Calculated properties

[PBE] trigonal Hf3LaPbLiO9 (#156): density ρ = 8.036 g/cm³, average nearest-neighbor distance = 2.087 Å, a-axis lattice constant = 5.810 Å, c-axis length = 7.299 Å, average distance from the Pb site to its 3 nearest neighbors = 2.484 Å
[PBE] NaCl-type silver iodide: volume = 29.2 A^3/atom; vs observed: AgI (P6mm): volume = 34.45 Å³/atom (diffraction)
[PBEsol] LiCuVO4 (Imma), -3% biaxial strain in the (010) plane: net magnetic moment μ = 0.14 μ_B/atom; vs observed: unstrained LiCuVO4 (Imma): saturation moment per atom = 0.1643 μB (single crystal, in a saturating field, along c, 1.3 K, pulsed-field magnetisation)
[LDA+U] calcite-type manganese carbonate, (10-10)-plane biaxial strain: -1.5%, cell clamped out of plane (remark: doubtful): harmonic average of the effective mass of holes over crystal directions = 2.198 m₀
[PBE] monoclinic ZrTi2CrN4 (#10): average DOS within approximately ±0.2 eV of the Fermi level = 0.484 states/eV per atom, spin polarization near the Fermi level = 3.44 %, highest spin moment of any atom = 1.808 μB
[r²SCAN] zinc-blende aluminum phosphide (#216), -1% biaxial strain parallel to (110): computed Eg (direct) = 3.817 eV; vs observed: unstrained AlP (cubic, F-43m): smallest direct gap = 3.6 eV (4.2 K, at Γ point)
[LAK] orthorhombic AlGa6Sb7 (#44): harmonic average of the effective mass of holes over crystal directions = 0.057 m₀
[LDA] trigonal GaInSb2 (#156), +4.5% shear deformation between [11-20] and [1-100] (remark: without LO-TO splitting): highest-frequency Γ mode without LO–TO splitting = 215 cm⁻¹
[PBE+D3] monoclinic CuH4GaO4 (#10): volume = 8.8 A^3/atom
[PBE] tetragonal Fe2EuPAs (#107) (remark: doubtful): average DOS within approximately ±0.2 eV of the Fermi level = 0.871 states/eV per atom, spin polarization near the Fermi level = 40.60 %
[PBE] tetragonal BaSrTi2O6 (BST50) (#107), +3% shear deformation between [001] and [100]: computed electronic band gap = 2.16 eV; vs observed: Ba0.5Sr0.5TiO3 (alloy, Pm-3m): optical gap = 3.96 eV (film)
[PBE+U] monoclinic Cr4Y2Ba6O15 (#5): volume = 16.2 A^3/atom
[r²SCAN] orthorhombic MnMgSeTe (#25): computed electronic band gap = 2.17 eV
[PET-OMat-S (machine-learned potential)] antiperovskite Cr3GaN (Pm-3m): longitudinal acoustic velocity (polycrystalline average) = 6.559 km s⁻¹, polycrystalline shear wave velocity = 3.396 km s⁻¹, ΘD (elastic) = 505.7 K
[PBEsol] hexagonal AlYN2 (#187): density ρ = 4.329 g/cm³, average nearest-neighbor distance = 2.151 Å, a-axis lattice constant = 3.725 Å, c-axis length = 4.594 Å, average distance from the Y site to its 5 nearest neighbors = 2.209 Å
[GFN1-xTB (tight binding)] monoclinic IrCo3Si8 (#12): volume = 14.4 A^3/atom